Simulation summary

- NbNaO3 (space group No. 161), -1.5% axial strain in the [0001] direction: SevenNet-0 (machine-learned potential) volume 12.5 Å³ per atom; vs observed: unstrained NbNaO3 (R3c): volume 11.93 Å³/atom (84 K, diffraction)
- Cd2Mg6S5Se3 (space group P3m1), -1.5% biaxial strain in the (0001) plane: PET-OMAD-S+D3(BJ) (machine-learned potential) volume 23.3 Å³ per atom
- Ba3B2N4 (space group No. 19), +0.8% (001) biaxial strain: PET-MAD-S 1.6+D3(BJ) (machine-learned potential) volume 19.2 Å³ per atom; vs observed: unstrained Ba3B2N4 (P212121): volume 19.25 Å³/atom (diffraction)
- InGa (space group Aem2): DFT (r2SCAN) volume 24.0 Å³ per atom
- zinc-blende CdS, -1.5% (111) biaxial strain: SevenNet-l3i5 (machine-learned potential) volume 25.8 Å³ per atom; vs observed: unstrained CdS (F-43m): volume 24.81 Å³/atom (diffraction)
- ScAlO3 (space group R3c): DFT (LDA) volume 9.5 Å³ per atom; vs observed: ScAlO3 (Pnma): volume 9.30 Å³/atom (293 K, diffraction)
- MnW2B2 (space group No. 127): MACE-MPA-0 (machine-learned potential) volume 10.5 Å³ per atom; vs observed: volume 10.58 Å³/atom (diffraction)
- 1T-WSe2: rev-vdW-DF2 volume 20.5 Å³ per atom; vs observed: WSe2 (P63/mmc): volume 20.26 Å³/atom (diffraction)
- YScTi2O7 (space group C2), +2% uniaxial strain along [100]: SevenNet-l3i5 (machine-learned potential) volume 14.3 Å³ per atom
- Pt3Co3Fe2 (space group No. 99): EAM (force field) volume 12.4 Å³ per atom
- Sc3Y2N5 (space group No. 12), +1.5% axial strain in the [100] direction: DFT (PBEsol) volume 12.6 Å³ per atom
- MnCoY2O6 (space group No. 187): MACE-MPA-0 (machine-learned potential) volume 12.9 Å³ per atom
- ordered Ge1.5Si1.5N4 (space group No. 174), +1% (0001) biaxial strain: DFT (PBEsol) volume 11.5 Å³ per atom
- Ni3Fe2Mn (space group No. 123): DFT (PBE) volume 11.3 Å³ per atom
- BaHg (space group Pm-3m): PBE+D4 volume 35.6 Å³ per atom
- In2Tl (space group No. 191): DFT (r2SCAN) volume 28.3 Å³ per atom
- SnMnIn2Te4 (space group No. 121), -1.6% (001) biaxial strain: MACE-MPA-0 (machine-learned potential) volume 32.0 Å³ per atom
- ordered HfSn0.25Ge0.25Si0.5O4 (space group No. 115): PET-OMat-S+D3(BJ) (machine-learned potential) volume 11.6 Å³ per atom
- ordered Sr0.5Ca0.5RuO3 (space group No. 121), -2% axial strain in the [100] direction: DFT (LDA) volume 11.2 Å³ per atom
- NbSi4C5 (space group No. 156): PET-MAD-S 1.6 (machine-learned potential) volume 11.1 Å³ per atom
- AlNb4N3 (space group No. 194): SevenNet-l3i5 (machine-learned potential) volume 12.8 Å³ per atom
- SnPdRhTi (space group No. 216), external pressure of 15 GPa: PET-OMat-S (machine-learned potential) volume 15.2 Å³ per atom
- ordered Zr0.5Ti4.5Ge3 (space group No. 38), -1.6% (010) biaxial strain: PET-OMat-S (machine-learned potential) volume 16.2 Å³ per atom
- PtFe2Ru (space group No. 123), +1% (001) biaxial strain: DFT (PBEsol) volume 12.9 Å³ per atom